Simulation summary

According to GW (G₀W₀@PBE), MoSeTe in P-6m2, no. 187 (-3% (0001) biaxial strain) has a computed band gap of 0.96 eV.
According to SCAN, PbZn2PAs in P4mm, no. 99 (remark: doubtful: the gap is so narrow that the bands may be crossed or inverted) has a computed band gap of 0.06 eV.
At the HSEsol level, AlBN2 in P-6m2, no. 187 shows a computed band gap of 3.69 eV.
At the HSE06 hybrid DFT level, a 2D form of ordered As2Se1.5S1.5 shows a computed band gap of 2.86 eV.
According to HSE06 hybrid DFT, Sc2GaAlN4 in Pmm2, no. 25 has a computed band gap of 2.53 eV.
At the PBEsol+SOC level, LiNi2Sn in Fm-3m, no. 225 (-2% (110) biaxial strain) shows a computed band gap of 0.00 eV.
According to HSE06@PBE, Pb2CaI6 in P3m1 (+1.5% biaxial strain in the (0001) plane, other dimensions held) has a computed band gap of 2.99 eV.
At the rSCAN level, NaSn2As2 in R-3m, no. 166 shows a computed band gap of 0.00 eV. In experiments on it, the band gap is 0 eV (a metal, no gap).
At the optB88-vdW level, LaZn5 in P6/mmm, no. 191 shows a computed band gap of 0.00 eV.
According to GGA-PBE, LaRu3Pb2 in P6/mmm, no. 191 (P = 3 GPa) has a computed band gap of 0.00 eV.
At the GGA-PBE level, Fe5Pt in P-3m1, no. 164 shows a computed band gap of 0.00 eV.
According to HSE06@PBE, AlB2N3 in Cmc21 has a computed band gap of 5.82 eV.
According to DFT-LDA, LuVIn in Fmm2, no. 42 has a computed band gap of 0.00 eV.
According to GGA-PBE, PdPtCo2O4 in C2/m, no. 12 has a computed band gap of 0.00 eV.
According to GGA-PBE, zinc silicon nitride (ZnSiN2) in R-3m, no. 166 has a computed band gap of 2.30 eV.
At the GGA-PBE level, YScAlN3 in C2/m, no. 12 (P = 1.5 GPa) shows a computed band gap of 0.37 eV.
At the r2SCAN meta-GGA level, ordered Mg0.4Zn0.6O in Imm2, no. 44 shows a computed band gap of 1.93 eV. Experimentally, Mg0.4Zn0.6O (alloy, wurtzite, P63mc) has an optical gap of 4.35 eV (film, 298 K, approximate, excitonic absorption edge, barrier layers, optical transmittance).
According to r2SCAN meta-GGA, ZrTi2VSi4 in Pmm2, no. 25 has a computed band gap of 0.00 eV.
At the HSE06@PBE level, ordered In0.5Al1.5O3 in R3, no. 146 (under biaxial strain of +2% in the (0001) plane, other dimensions fixed) shows a computed band gap of 5.06 eV.
According to HSE06@PBE, Ag2InGaS4 in I-4, no. 82 has a computed band gap of 1.66 eV.
According to GW (G₀W₀@PBE), orthorhombic perovskite barium metatitanate (under biaxial strain of +1.5% in the (010) plane, other dimensions fixed) has a computed band gap of 3.75 eV. Experiment gives unstrained BaTiO3 (tetragonal, P4mm) a band gap of 3.26 eV (298 K).
At the rSCAN level, cobalt monoboride (CoB) in Pnma, no. 62 shows a computed band gap of 0.00 eV. In experiments on it, the band gap is 0 eV (a metal, no gap).
At the PW91 level, WCu in P4/nmm (+1.6% biaxial strain in the (100) plane, other dimensions held) shows a computed band gap of 0.00 eV.
At the PBEsol+U level, BaCaTi2O6 in P4mm, no. 99 shows a computed band gap of 2.40 eV.